Computed values

HSE06+D3(BJ) gives CTe2 (Pbcn) (pressure: 2 GPa) (remark: doubtful: it relaxed to a cell whose proportions differ from the given one's by over 8%) a volume of 26.2 Å³ per atom. LDA predicts that HfVSb (I4/mmm) has a density of states within about 0.2 eV of the Fermi level of 0.543 states/eV per atom. r2SCAN gives ordered Ba0.5Sr0.5InAlTe4 (P422) a volume of 37.0 Å³ per atom. r²SCAN+D3(BJ) gives ZrTi3Te8 (R-3m) a lattice constant a of 7.629 Å, a lattice constant c of 20.70 Å, a density of 5.995 g/cm³ and a mean distance to the nearest neighbour of 2.786 Å. r2SCAN predicts that Al2TeO6 (P-31m) ((11-20)-plane biaxial strain: +3%) (remark: doubtful) has a hole mass (harmonic mean over directions) of 0.938 m_e. PBEsol gives Sr2PbS3 (Immm) a static dielectric constant of 31.5. r2SCAN predicts that Au3Li4 (Immm) has a calculated band gap of 0.00 eV. optB88-vdW gives ordered Cd0.25Zn0.75Se0.5Te0.5 (Pmm2) a formation energy of -0.49 eV per atom. r2SCAN predicts that CuTiNS (R-3m) has a density of 5.118 g/cm³, a mean distance to the nearest neighbour of 2.131 Å, a lattice constant a of 3.500 Å, a lattice constant c of 28.90 Å and a mean distance from the Ti site to its 4 nearest neighbours of 2.031 Å. LDA predicts that C5Cl2BrI2N (P21/c) has an electron effective mass of 0.90 electron masses. Measurements on unstrained La2Sb (I4/mmm) find a volume of 32.32 Å³/atom (diffraction). PBEsol predicts that La2Sb (I4/mmm) ((001)-plane biaxial strain: +3.6%) has a volume of 32.9 Å³ per atom. LDA predicts that Hf3V3GeSi2 (P-62m) has a magnetic moment of 0.11 μB per atom. r2SCAN predicts that CrV2MoN4 (P-3m1) (P-3m1-ordered, unlike-pair fraction 9%) has a volume of 8.8 Å³ per atom. MN12-SX predicts that ScPtCo2 (P4/mmm) has a density of states within about 0.2 eV of the Fermi level of 0.259 states/eV per atom, a spin polarisation near the Fermi level of -32.80 % and a largest spin moment on one atom of 1.882 μB. PET-OMat-S (machine-learned potential) predicts that CsCl-type AgCd ((001)-plane biaxial strain: +0.75%) has an energy relative to the unstrained cell of 0.112 meV/atom and a mean in-plane stress, positive in tension of 0.130 GPa. PET-OMat-S (machine-learned potential) predicts that Ir2Co2PtAl5 (C2/m) has a volume of 13.2 Å³ per atom.